Computed values

At the r2SCAN meta-GGA level, Al2Au2Ba (space group I4/mmm, No. 139) shows a volume of 23.5 Å³/atom.
At the r²SCAN+rVV10 level, potassium peroxide (space group P63/mmc, No. 194) shows a volume of 17.0 Å³/atom. Measurements on K2O2 (Cmce) find a volume of 19.10 Å³/atom (diffraction).
At the r2SCAN meta-GGA level, NiSi3Y (space group Cmmm, No. 65) shows a volume of 16.2 Å³/atom. Experimentally, NiSi3Y (Amm2) has a volume of 16.59 Å³/atom (diffraction).
According to r2SCAN meta-GGA, lime (calcium oxide) has a volume of 13.8 Å³/atom. In experiments on it, the volume is 13.92 Å³/atom (300 K, diffraction).
At the r²SCAN+rVV10 level, AgBr2Cs (space group P4/nmm, No. 129) shows a volume of 34.6 Å³/atom. As measured, AgBr2Cs (Cmcm) has a volume of 33.86 Å³/atom (diffraction).
At the r2SCAN meta-GGA level, Al2NaSi2 (space group P-3m1, No. 164) shows a volume of 21.4 Å³/atom.
According to r²SCAN+rVV10, CRu3Sc (space group Pm-3m, No. 221) has a volume of 13.2 Å³/atom.
According to DFT (PBE), Li5Pb6 (space group Immm, No. 71) has a volume of 24.0 Å³/atom.
At the r²SCAN+rVV10 level, HfN4ThZr2 (space group R3m, No. 160) shows a volume of 13.0 Å³/atom.
According to r2SCAN meta-GGA, CaCuN (space group P42/mmc) has a volume of 15.2 Å³/atom.
At the r2SCAN meta-GGA level, Li2MgRu (space group Fm-3m, No. 225) shows a volume of 14.2 Å³/atom.
At the r2SCAN meta-GGA level, KAgTe2 (space group P4/mbm) shows a volume of 34.2 Å³/atom.